Task: estimate the r²SCAN+rVV10 result for a (100)-oriented CaGeI4 surface (No. 12).
Answer: ionization potential 6.34 eV

Q: What does r²SCAN+rVV10 give for a (001)-oriented Cs4KBi4 surface (No. 12)?
A: The work function is 1.95 eV.

Task: estimate the r2SCAN result for a (110)-oriented CeCu2In surface (No. 225).
Answer: surface energy 1.16 J/m2

Task: estimate the r2SCAN result for orthorhombic RuB2.
Answer: density 7.58 g/cm³, energy above competing phases -14 meV/atom, cohesive energy 6.54 eV/atom and states at Fermi level 0.18 per eV per atom
Measurements on RuB2 (Pmmn) find a density of 7.567 g/cm³ (X-ray).

Task: estimate the RPBE result for the (210) surface of ZrCuGe (Pnma).
Answer: adsorption energy of whole H2 in RPBE -0.20 eV

Q: What does r2SCAN give for a (001)-oriented Sc2Hf2N3 surface (No. 12)?
A: The surface energy is 1.76 J/m2.

Q: What does HSE06 give for petzite (Ag3AuTe2)?
A: The calculated least direct gap is 0.59 eV and the calculated band gap with spin-orbit coupling is 0.45 eV.
Experimentally, it has a band gap of 0.58 eV (cubic petzite, powder, 300 K, UV-Vis-NIR diffuse reflectance).

Task: estimate the r2SCAN result for HfW2N (No. 129).
Answer: bulk modulus 291 GPa

Task: estimate the r²SCAN+rVV10 result for a neutral vacant Ag site in Ag3PbS4 (No. 121).
Answer: change of the net moment by a vacancy 0.00 μB

Task: estimate the r2SCAN result for a (112)-oriented TaMnPt2 surface (No. 139).
Answer: adsorption energy of CO by r2SCAN -1.53 eV, adsorption energy of C by r2SCAN 2.36 eV and adsorption energy of C less that of CO by r2SCAN 3.89 eV

Task: estimate the r2SCAN result for Sr7PdRh8Te8O48 (No. 5).
Answer: bulk modulus 103 GPa

Task: estimate the r²SCAN+rVV10 result for face-centered cubic Pd.
Answer: magnetic moment 0.42 μB/atom

Task: estimate the r2SCAN result for Pd2Cu (No. 71).
Answer: density 11.00 g/cm³, energy above competing phases 24 meV/atom, cohesive energy 4.09 eV/atom and states at Fermi level 1.00 per eV per atom

Task: estimate the r2SCAN result for YIn5 (No. 65).
Answer: formation energy -0.28 eV/atom

Task: estimate the r²SCAN+rVV10 result for ordered K0.5Na2.5P (No. 71).
Answer: formation energy -0.40 eV/atom

Task: estimate the HSE06 result for BiInO4 (No. 13).
Answer: calculated least direct gap 1.28 eV, density 8.30 g/cm³ and energy above competing phases 59 meV/atom